DFT results

r2SCAN meta-GGA run on Co2Ru (Fd-3m) finished: volume = 12 Å³/atom
r2SCAN+rVV10 run on (001) BeZnSn2As4 surface (I-42m) finished: surface energy = 1.0 J/m2
r2SCAN meta-GGA run on Li11TiAs5 (Cm) (remark: without LO-TO splitting) finished: top optical phonon = 488 cm-1
DD-RSH-CAM with spin-orbit coupling run on MgHgSi2P4 (I-4) finished: calculated band gap = 2.2 eV
r2SCAN meta-GGA run on θ-alumina finished: volume = 9 Å³/atom; vs observed: volume 9.37 Å³/atom (diffraction)
r2SCAN meta-GGA run on Ca3Sn5 (Cmcm) finished: energy of formation = -0.6 eV/atom
HSE06 hybrid DFT run on Zn2PN3 (Cmc21) finished: calculated band gap = 4.1 eV; vs observed: optical gap 3.7 eV (at an unstated temperature, by diffuse reflectance spectroscopy, on a powder)
r2SCAN meta-GGA run on Zr2Co2Zn (Immm) finished: net moment = 0.0 μB/atom
r2SCAN meta-GGA run on YRh6P4 (P-6), (11-21) surface finished: surface energy = 1.6 J/m2
r2SCAN+rVV10 run on Y5As4Te (Immm) finished: plasma frequency along a = 3.30 eV, plasma frequency along b = 3.59 eV, plasma frequency along c = 2.71 eV, highest plasma frequency of any direction = 3.59 eV
r2SCAN with independent particles and HSE06's gap run on orthorhombic perovskite YGaO3, gap: HSE06, wavelength: 589, thickness: 500 finished: spread of the onset of absorption between polarisations = 0.17 eV, absorption coefficient at 589 nm = 0.00 per μm, limiting solar efficiency of a film 500 nm thick = 0.0 %, electronic permittivity by independent particles = 3.89, Abbe number = 50.0
r2SCAN meta-GGA run on zinc-blende beryllium polonide finished: electrons' distance to the next band at their edge = 0.86 eV, holes' least distance to the next band, among the states near their edge = 0.00 eV, hole mass in the lightest direction = 0.37 mₑ, hole mass in the heaviest direction = 0.37 mₑ, distance from the holes' edge to the other spin's = 0.00 eV, holes' distance to the next band at their edge = 0.00 eV
r2SCAN+DMFT at 600 K with a fixed double counting, paramagnetic, with an assumed rate for phonons run on MnGaAl (Amm2) finished: resistivity at 600 K by DMFT = 116 μΩ cm
r2SCAN meta-GGA run on rutile germanium dioxide finished: density = 6.22 g/cm³, energy above competing phases = -472 meV/atom, cohesive energy = 5.00 eV/atom; vs observed: density 6.239 g/cm³ (α, tetragonal, 293 K), cohesive energy 340.9 kcal/mol, or 4.928 eV per atom (rutile)
r2SCAN+rVV10 run on KGaTe2 (I-42d) finished: energy of formation = -0.8 eV/atom
Boltzmann equation in r2SCAN+U, with Bi's mass set to 59 run on BiNi2BP2O10 (P21/m), temperature: 300, grain: 20, mass of: Bi, mass: 59.0 (remark: without scattering by spins) finished: lattice thermal conductivity along b at 300 K by the Boltzmann equation in r2SCAN+U, with one element's mass changed = 3.14 W/(m K), lattice thermal conductivity along c at 300 K by the Boltzmann equation in r2SCAN+U, with one element's mass changed = 4.09 W/(m K), mean lattice thermal conductivity in grains of 20 nm at 300 K by the Boltzmann equation in r2SCAN+U, with one element's mass changed = 1.94 W/(m K)